Simulation summary

When AlB2-type MgB2 in P6/mmm is calculated with r2SCAN meta-GGA, the volume is 10 Å³/atom. Experiment gives it a volume of 9.68 Å³/atom (diffraction).